PBE+U predicts that In2FeNiO6 [C2/c, monoclinic] has a volume per atom of 11 A^3/atom.
GGA-PBE predicts that ordered Sn0.125Ge0.875 [Pmm2, orthorhombic] (ε_biax = -1.6% in the (001) plane) has a volume per atom of 25 A^3/atom.
GGA-PBE gives Pd2Ni2SeSTe2 [P3m1, trigonal] a volume per atom of 18 A^3/atom.
GGA-PBEsol gives vacancy-ordered double perovskite potassium hexachlorotitanate a volume per atom of 25 A^3/atom. As measured, it has a volume of 26.08 Å³/atom (diffraction).